First-principles data

r²SCAN run on scandium monoselenide (space group #187), I at the Se position, 1 out of 18 finished: a = 3.677 Å, unit-cell parameter c = 3.571 Å, doped-site bond distance d_avg, averaged over the 6 nearest neighbours = 2.916 Å, ΔV_atom/V_atom = 1.271 %
r²SCAN run on rutile titania (space group #136) finished: mean atomic volume = 10 Å³/atom; vs expt.: volume 10.39 Å³/atom (300 K, diffraction)